Calculations on Ti₂AlN MAX phase with PBEsol yield a heat of formation of -1.29 eV atom⁻¹.

With DD-RSH-CAM, we obtain for Rb₂HfIBr₅ (I4mm) a calculated direct band gap of 5.207 eV.

Calculations on InGaAl₄P₂As₄ (Cm) with LC-ωPBE yield a calculated direct band gap of 6.937 eV.

With PBEsol, we obtain for TlPS₃ (Immm) a V/N of 23.6 Å³ per atom. Experimentally, TlPS3 (Immm) has a volume of 24.65 Å³/atom (diffraction).

With HSE12s, we obtain for Ti₂GaC (titanium gallium carbide) (R3m) a frequency of the lowest Γ-point optical mode (negative values denote imaginary frequencies) of 119.8 1/cm.

With rVV10, we obtain for the La-Cu-Al compound LaCuAl (Imm2) a DOS near EF (about ±0.4 eV) of 0.712 states/eV per atom.

With PBEsol, we obtain for V₄GaSiN₂ (P-6m2) a calculated energy band gap of 0.00 eV.

With PBEsol, we obtain for Ti5VCN5 (P3m1) a DOS near EF (about ±0.4 eV) of 0.430 states/eV per atom, a shear modulus (VRH average) of 202.9 GPa, a Hill-averaged Young's modulus of 497.0 GPa, an elastic stiffness coefficient c11 of 559.3 GPa, an elastic stiffness coefficient c12 of 162.9 GPa and an elastic stiffness coefficient c13 of 180.8 GPa.

With PET-OMat-S (machine-learned potential), we obtain for the Ta-Cr compound Ta₄Cr₃ (P6/mmm) (uniaxial strain ε = +2.4% along [0001]) (remark: without LO-TO splitting) an ω_max(Γ) of 318 1/cm.

Calculations on ordered Mg₀.₂₅Zn₀.₇₅Se (Pmm2) with r²SCAN yield a harmonic average of the effective mass of holes over crystal directions of 0.342 mₑ.

With TM, we obtain for ZrS (zirconium sulfide) (P4/nmm) (+0.8% (110) biaxial strain) a V/N of 17.9 Å³ per atom. Experimentally, unstrained ZrS (P4/nmm) has a volume of 19.88 Å³/atom (diffraction).

Calculations on GeSi₅ (P3m1) (-2.25% (0001) biaxial strain) with HSE06 yield a calculated direct band gap of 2.334 eV.